First-principles data

HSE06@PBE predicts that ordered Ge1.5Si1.5N4 [P-6, No. 174] (+0.5% axial strain in the [0001] direction) has a computed band gap of 4.72 eV. LDA+U predicts that CeCdCuO4 [I4mm] has a computed band gap of 0.00 eV. GGA-PBEsol gives Ca2Au2Pb [P4/mbm, No. 127] (uniaxial [110] strain of +2%, laterally clamped) a computed band gap of 0.00 eV. DFT-LDA predicts that ordered InP0.25As0.75 [P-43m, No. 215] (+1.6% axial strain in the [111] direction) has a computed band gap of 0.00 eV. GGA-PBEsol predicts that ordered Mg0.5Zn0.5O [Cm, No. 8] ((001) in-plane biaxial strain of -2%) has a computed band gap of 1.67 eV. When Mg0.5Zn0.5O (alloy, P63mc) is measured, the band gap is 4.5 eV (film). GGA-PBEsol gives Sc2Si2O7 [P21/m] (on the lattice of Y2Si2O7) a computed band gap of 4.13 eV. optB88-vdW gives Bi3Sb [Cm] (+0.75% uniaxial strain along [100]) a computed band gap of 0.00 eV. HSEsol gives an atomically thin sheet of tungsten telluride (WTe2) (remark: doubtful: the step to a band edge, which was taken from another method's bands, may not hold here) a computed band gap of 1.76 eV. HSE06@PBE gives cubic tungstic oxide (+2% axial strain in the [001] direction) a computed band gap of 2.10 eV. In experiments on unstrained WO3 (P21/c), the band gap is 2.7 eV. DFT-LDA gives TiS [P63/mmc] (+1% uniaxial strain along [0001], other dimensions held) a computed band gap of 0.00 eV. GGA-PBEsol predicts that AlBNSb [Cm, No. 8] (-2.25% axial strain in the [010] direction) has a computed band gap of 0.00 eV. GGA-PBEsol gives YScGa4N6 [Cm] a computed band gap of 2.49 eV.